DFT-PBEsol gives GaPb (C2/m) a volume of 24.1 Å³/atom.
MACE-MPA-0 (machine-learned potential) predicts that SrCaPt6O8 (Pm-3) has a volume of 12.7 Å³/atom.
DFT-PBE gives cubic BaTiO3 (Pm-3m) a volume of 13.0 Å³/atom. Measurements on BaTiO3 (Pm-3m) find a volume of 13.14 Å³/atom (298 K, diffraction).
DFT-PBEsol predicts that ZrGeSi2O8 (I-4) has a volume of 9.4 Å³/atom.
revTPSS gives Sr2ScNbO6 (I4/m) a volume of 13.4 Å³/atom.
DFT-PBEsol gives Hg3Sb (Pmmm) (4 GPa) a volume of 22.9 Å³/atom.
optB88-vdW predicts that InSnPBr (R3m) has a volume of 28.4 Å³/atom.
PET-OMat-S (machine-learned potential) predicts that MnFePd3Ni3 (Pmm2) (+1.6% axial strain in the [001] direction) has a volume of 13.1 Å³/atom.
PBE+U gives EuSn2Ge3 (Pbcm) a volume of 26.5 Å³/atom.
DFT (LDA) gives alpha-GaPO4 (P3121) (16 GPa) a volume of 9.7 Å³/atom. Experiment gives GaPO4 (P3121) at ambient pressure a volume of 12.74 Å³/atom (293 K, diffraction).
rev-vdW-DF2 gives Sc2GaAl2N5 (C2/m) a volume of 9.9 Å³/atom.
MACE-MPA-0 (machine-learned potential) gives BiScO3 (I4/mcm) a volume of 13.4 Å³/atom. Measurements on BiScO3 (C2) find a volume of 13.73 Å³/atom (diffraction).